Simulation summary

At the SevenNet-0 (machine-learned potential) level, VGeSi (I4mm) shows an elastic constant C44 of 67.77 GPa.
According to PET-MAD-S 1.6 (machine-learned potential), Sc₂YN₃ (I4/mmm) has a lowest optical phonon at the zone centre (negative if imaginary) of 169.5 cm⁻¹.
At the PBE+D3(BJ) level, VSnS₄ (P-3m1) (uniaxial strain ∥ [1-100]: +0.5%) shows a volume of 19.6 Å³ per atom.
At the SevenNet-l3i5+D3(BJ) (machine-learned potential) level, Rb₂AuAlF₆ (Fm-3m) shows a volume of 16.2 Å³ per atom.
According to PBEsol, NiPtGeSi (Pmn21) has a density of states within about 0.2 eV of the Fermi level of 0.287 states/eV per atom.
According to rev-vdW-DF2, a two-dimensional crystal of WReS₃Se has a density of states within about 0.2 eV of the Fermi level of 0.521 states/eV per atom.
According to MACE-MPA-0 (machine-learned potential), W₂PtNi (C2/m) has a shear modulus (Hill average) of 72.07 GPa, a Young's modulus (Hill average) of 198.4 GPa, a Poisson's ratio (Hill average) of 0.376, a longitudinal speed of sound in a polycrystal of 4.547 km/s, a transverse speed of sound in a polycrystal of 2.024 km/s and an elastic Debye temperature of 277.8 K.
According to PBE, ordered Zr₀.₅Ti₀.₅Si₂ (F222) (uniaxial strain ∥ [100]: +2.4%) has a volume of 15.8 Å³ per atom.
According to LDA, AlN (P-6m2) has a volume of 11.2 Å³ per atom. Experiment gives AlN (P63mc) a volume of 10.43 Å³/atom (diffraction).
At the PBE level, MnP-type IrSi (Pnma) shows a density of states within about 0.2 eV of the Fermi level of 0.437 states/eV per atom.
According to PBE, InGa₄AlAs₆ (P3m1) has a volume of 24.7 Å³ per atom.
At the r2SCAN+D4+SOC level, a two-dimensional crystal of InSe shows an ionization energy of 6.20 eV.
At the PBE+U level, TiPO4 (Cmcm) (+0.5% biaxial strain in the (010) plane) (remark: doubtful) shows a density of states within about 0.4 eV of the Fermi level of 0.115 states/eV per atom.
At the PBEsol level, Hf₂TiO₆ (I4/mmm) shows a calculated smallest direct gap of 1.444 eV.
According to Stillinger-Weber (force field), HgZnSe2 (P3m1) has a volume of 25.3 Å³ per atom.
At the r2SCAN level, ordered MgTe₀.₇₅S₀.₂₅ (Cm) shows an electron effective mass of 0.29 electron masses.